Computed values

With PBEsol, we obtain for NiFe (space group R-3m, no. 166) a mean atomic volume of 10.8 Å3/atom. Experimentally, NiFe (P4/mmm) has a volume of 11.49 Å³/atom (diffraction).

With PBEsol, we obtain for Zr2PbSiO8 (space group I-4m2, no. 119) a calculated energy band gap of 2.13 eV.